| Crystal | Space group | Case | experimental value | Theory | Mean atomic volume [Å³/atom] |
|---|---|---|---|---|---|
| Li3TaS4 | P-43m | - | - | r2SCAN meta-GGA | 28 |
| galena (PbS) | Fm-3m | - | volume 25.86 Å³/atom (120 K, diffraction) | rVV10 | 27 |
| SbNbO4 | Cmc21 | +0.8% biaxial strain in the (001) plane | unstrained SbNbO4 (Pna21): volume 13.47 Å³/atom (diffraction) | SG4 | 14 |
| tetragonal MoIr | P4/mmm | - | MoIr (Pmma): volume 14.64 Å³/atom (diffraction) | r2SCAN meta-GGA | 15 |
| monoclinic InGeGaTe<sub>3</sub> | C2 | - | - | MACE-MPA-0 (machine-learned potential) | 28 |
| rhombohedral CdZn<sub>6</sub>Se<sub>7</sub> | R3m | - | - | Stillinger-Weber (force field) | 23 |
| triclinic AgInSnTe<sub>2</sub>Se<sub>2</sub> | P1 | - | - | MACE-MPA-0+D3(BJ) (machine-learned potential) | 30 |
| GaAl6Sb3As4 | C2/m | - | - | PET-MAD-S 1.6 (machine-learned potential) | 21 |
| monoclinic MoOBr<sub>2</sub>I<sub>2</sub> | C2/m | +1.5% biaxial strain parallel to (001) | - | DFT-LDA | 26 |
| rhombohedral AgCNS | R3m | - | AgCNS (C2/c): volume 17.71 Å³/atom (diffraction) | HSE06 hybrid DFT | 24 |
| Ag2Au2SnPbO4 | C2 | +1% biaxial strain in the (001) plane | - | DFT (PBEsol) | 17 |
| hexagonal CaO | P6<sub>3</sub>/mmc | - | CaO (Fm-3m): volume 13.91 Å³/atom (diffraction) | PET-OMAD-S (machine-learned potential) | 16 |
| orthorhombic Ca<sub>2</sub>Pd<sub>2</sub>Mg | Immm | - | - | DFT (PBEsol) | 22 |
| Ag2InGaTe4 | I-42m | - | - | DFT-LDA | 31 |
| tetragonal TaTiRh<sub>4</sub>Al<sub>6</sub> | I4/mmm | - | - | optB88-vdW | 14 |
| rhombohedral Cu<sub>2</sub>Pb<sub>3</sub>Se<sub>2</sub>Te<sub>3</sub> | R3m | - | - | DFT (PBEsol) | 25 |
| monoclinic Zn<sub>2</sub>Sn<sub>2</sub>AsBiSb<sub>2</sub> | C2 | - | - | r2SCAN meta-GGA | 31 |
| trigonal InGa<sub>2</sub>Al<sub>3</sub>As<sub>6</sub> | P3m1 | - | - | PBEsol+SOC | 24 |
| orthorhombic Hf<sub>3</sub>Rh<sub>6</sub>Zn<sub>2</sub>Ga | Immm | pressure: 5 GPa | - | r2SCAN meta-GGA | 15 |
| triclinic CsB<sub>3</sub>S<sub>5</sub> | P1 | - | - | AM05 | 23 |
| RuPtO4 | Cmmm | - | - | HSE06 hybrid DFT | 10 |
| 1T-TaSe2 | P-3m1 | +0.8% uniaxial strain along [11-20] | unstrained TaSe2 (P63/mmc): volume 21.75 Å³/atom (diffraction) | r2SCAN+D3(BJ) | 22 |
| NaLa2TaO6 | P21/c | -2.4% biaxial strain in the (010) plane | - | HSE12s+SOC | 13 |
| KScTe2 | P63/mmc | - | - | HSE06 hybrid DFT | 33 |